Ba3Ni2O6 (I4/mmm) was studied in r2SCAN, where its atomic volume equals 14.9 A^3/atom.

LaPtAl (Pnma) was studied in r2SCAN, where its atomic volume equals 21.7 A^3/atom.

orthorhombic Er2GaS (Cmcm, orthorhombic) was studied in r2SCAN, where its atomic volume equals 21.5 A^3/atom.

tetragonal Ag8Rh (I4/mmm, tetragonal) was studied in r2SCAN, where its atomic volume equals 16.8 A^3/atom.

Within r2SCAN, orthorhombic BeIrZr (Pmma, orthorhombic) is found to have an atomic volume of 14.4 A^3/atom.

Within r2SCAN, α-ThSi2-type lanthanum digermanide is found to have an atomic volume of 24.1 A^3/atom.

Within vdW-DF3-opt2, TaTeS (P21/m) is found to have an atomic volume of 22.8 A^3/atom.

orthorhombic HfSc (Pmma, orthorhombic) was studied in r2SCAN, where its atomic volume equals 23.2 A^3/atom.

monoclinic hafnium oxide (P21/c, monoclinic) was studied in PBE0, where its atomic volume equals 11.6 A^3/atom. When it is measured, the volume is 11.53 Å³/atom (diffraction).

cubic N26PY27 (Fm-3m, cubic) was studied in r²SCANh, where its atomic volume equals 14.9 A^3/atom.

Within r2SCAN, triclinic Cu13Ge2 (P-1, triclinic) is found to have an atomic volume of 12.0 A^3/atom.

Within HSE06, SrMo5O8 (P21/c) is found to have an atomic volume of 11.5 A^3/atom.